## trigonal Hf3CN2 (P-3m1)
DFT-PBEsol results
bulk modulus: 277 GPa

## cubic Hg3Te2Br2 (I213), antimony substituting for tellurium, substitution level 1/8
HSE06@PBE results
theoretical gap between filled and empty levels: 0.728 eV
largest spin moment on one atom: 0.186 μB

## tetragonal AuAg (P4/mmm)
PET-OMat-S (machine-learned potential) results
volume: 18 Å³/atom

## CaSn3Te4 (Pm-3m)
DFT (LDA) results
shear modulus (Hill average): 28.06 GPa
Young's modulus (Hill average): 71.16 GPa
Poisson's ratio (Hill average): 0.268
longitudinal speed of sound in a polycrystal: 3.813 km/s
transverse speed of sound in a polycrystal: 2.147 km/s
elastic Debye temperature: 226.6 K

## trigonal ordered Hf0.5Zr0.5Se2 (P-3m1), bromine substituting for selenium (next to 3 Zr), biaxial ε∥ = +1.5% on (0001), 6.25% Br
DFT-PBE results
remark: doubtful
net spin moment of the cell: 0.330 μB
largest spin moment on one atom: 0.103 μB

## RuCoAl4 (R-3m), (11-20) surface, 8.1 Å film
SevenNet-l3i5 (machine-learned potential) results
surface energy: 1.2 J/m2

## trigonal CoFeSi (P-3m1), gallium substituting for iron (site 2 of 2), (0001) biaxial strain ε∥ = -1.2% (ordered-cell indexing), 16.7% Ga
DFT-PBE results
density of states within about 0.4 eV of the Fermi level: 0.591 states/eV per atom
spin polarisation near the Fermi level: 4.16 %
net spin moment of the cell: 12.8 μB
largest spin moment on one atom: 2.694 μB

## Na2TeO3 (Pma2), (100) surface, 15.9 Å film
PET-OMAD-S (machine-learned potential) results
surface energy: 0.4 J/m2

## Ag2O, (111) film, about 11 Å thick, with S for the outermost O
DFT-PBE results
electron affinity: 4.5 eV

## tetragonal GaTlTe2 (I4/mcm)
DFT-PBEsol results
volume: 29 Å³/atom
experiment: volume 30.48 Å³/atom (diffraction)

## monoclinic FeSc3Y3SbP (Pm)
DFT (LDA) results
volume: 21 Å³/atom

## Cd5ZnSSe5 (P3m1), neutral Cd vacancy (site 3 of 5), 36-atom cell, from the pure elements
MACE-MPA-0 (machine-learned potential) results
formation energy: 2.4 eV

## tetragonal MoW2Nb2 (I4/mmm), hafnium substituting for niobium, 25% Hf substitution
DFT (LDA) results
lattice constant a: 3.179 Å
lattice constant c: 16.02 Å
mean distance from the doped site to its 8 nearest neighbours: 2.792 Å
change in volume per atom: 1.224 %

## NiSi (Pmmn), (010) surface, 16.3 Å film
MACE-MPA-0 (machine-learned potential) results
remark: doubtful
surface energy: 1.7 J/m2

## (001) α-cristobalite SiO2 surface, film 7.1 angstroms in thickness
DFT-HSE06 results
ionization energy: 9.4 eV
experiment: SiO2 (amorphous): ionisation energy 9.4 eV

## Mg2CdO3 (I4/mmm), (110) surface, 8.9 Å film
PBE0@PBE results
ionization energy: 6.1 eV

## 2H-SiC, arsenic substituting for carbon, substitution level 1/24
DFT-r2SCAN results
lattice constant a: 3.101 Å
lattice constant c: 5.110 Å
mean distance from the doped site to its 4 nearest neighbours: 2.217 Å
change in volume per atom: 2.989 %

## LiB4Ge (Pmmm), neutral Li-on-Ge antisite, 24-atom cell, from the pure elements
DFT-PBE results
formation energy: -1.8 eV

## (100) monoclinic Al5Ni surface (C2/m), film 13.3 angstroms in thickness
DFT (LDA) results
density of states within about 0.2 eV of the Fermi level: 0.434 states/eV per atom

## cubic HgCdCs2Cl6 (Fm-3m)
PW91 results
remark: doubtful
hole mass (harmonic mean over directions): 0.529 m_e

## tetragonal Fe2MnO4 (I41/amd)
DFT-PBE results
lattice constant a: 5.980 Å
lattice constant c: 8.430 Å

## cubic Fe2Ta (Fd-3m), neutral iron on the tantalum site, supercell size: 24 atoms
DFT-PBE results
remark: doubtful
net spin moment of the cell: 23.44 μB

## (110) tetragonal NiFeMn surface (I4mm), film 6.9 angstroms in thickness
DFT-PBEsol results
surface energy: 2.9 J/m2

## trigonal GaAl2In3N6 (P31m)
DFT-PBE results
remark: doubtful: it includes the strain energy of another functional's geometry
energy of mixing from InGaN2 and InAlN2 in the P3m1 structure: -1.170 meV/atom